Computed values

Calculations on M-gadolinium orthotantalate with GGA-PBEsol yield an a-axis lattice constant of 6.993 Å, a cell length b of 11.01 Å, a c of 5.063 Å, a density ρ of 8.963 g/cm^3, a mean nearest-neighbor separation of 1.967 Å and a β (conventional cell) of 130.1 deg. When GdTaO4 (C2/c) is measured, b = 11.07 Å (on the paper's own axes). With r²SCAN, we obtain for InHg10Ba3 (C2/m) an a-axis lattice constant of 16.11 Å, a cell length b of 10.02 Å and a c of 5.272 Å. With r²SCAN, we obtain for zinc(II) bromide (ZnBr2) (I-42d) an a-axis lattice constant of 5.806 Å, a c of 10.69 Å, a density ρ of 4.152 g/cm^3, a mean nearest-neighbor separation of 2.422 Å and a shortest nearest-neighbor distance of 2.422 Å. In the lab, ZnBr2 (I41/acd) shows a density of 4.22 g/cm³. Calculations on Cu7Ag3 (P4/mmm) with r²SCAN yield an a-axis lattice constant of 2.865 Å, a c of 16.10 Å, a density ρ of 9.657 g/cm^3, a mean nearest-neighbor separation of 2.546 Å and a shortest nearest-neighbor distance of 2.459 Å. Calculations on a nickel atom occupying a silicon lattice site in CoRhSrSi2 (I-4m2) (1 in 10) with r²SCAN yield an a-axis lattice constant of 4.036 Å, a c of 10.55 Å, an avg. dopant–NN distance (4 neighbors) of 2.488 Å and a change in cell volume per atom of -0.499 %. With r²SCAN, we obtain for a mercury atom occupying an indium lattice site in Al4GaInSb6 (Pm) (1 in 4) an a-axis lattice constant of 7.638 Å, a cell length b of 4.388 Å, a c of 10.80 Å, an avg. dopant–NN distance (4 neighbors) of 2.766 Å and a change in cell volume per atom of -0.232 %. With r²SCAN, we obtain for AgSnBi (I4mm) an a-axis lattice constant of 3.360 Å, a c of 13.52 Å, a density ρ of 9.472 g/cm^3, a mean nearest-neighbor separation of 3.063 Å and a shortest nearest-neighbor distance of 3.019 Å. Calculations on a tantalum atom occupying a hafnium lattice site in full-Heusler SnNi2Hf (1 in 8) with r²SCAN yield an a-axis lattice constant of 6.218 Å, an avg. dopant–NN distance (8 neighbors) of 2.596 Å and a change in cell volume per atom of -0.454 %. Calculations on a phosphorus atom occupying an oxygen lattice site in Sn2OF5 (C2/m) (1 in 4) with r²SCAN yield an a-axis lattice constant of 9.251 Å, a cell length b of 6.968 Å, a c of 8.446 Å, an avg. dopant–NN distance (3 neighbors) of 2.447 Å and a change in cell volume per atom of 5.803 %. Calculations on a lead atom occupying a gallium lattice site in GaPd2Sc (Fm-3m) (12.5% Pb) with r²SCAN yield an a-axis lattice constant of 6.377 Å, an avg. dopant–NN distance (8 neighbors) of 2.886 Å and a change in cell volume per atom of 1.934 %. Calculations on a selenium atom occupying a phosphorus lattice site in Mg2BaP2 (I4/mmm) (1 in 18) with r²SCAN yield an a-axis lattice constant of 4.242 Å, a c of 13.44 Å, an avg. dopant–NN distance (4 neighbors) of 2.680 Å and a change in cell volume per atom of 0.194 %. Calculations on a titanium atom occupying a molybdenum lattice site in CrMo2VN4 (P-6m2) (1 in 8) with r²SCAN yield an a-axis lattice constant of 2.768 Å, a c of 10.92 Å, an avg. dopant–NN distance (6 neighbors) of 2.157 Å and a change in cell volume per atom of -0.264 %.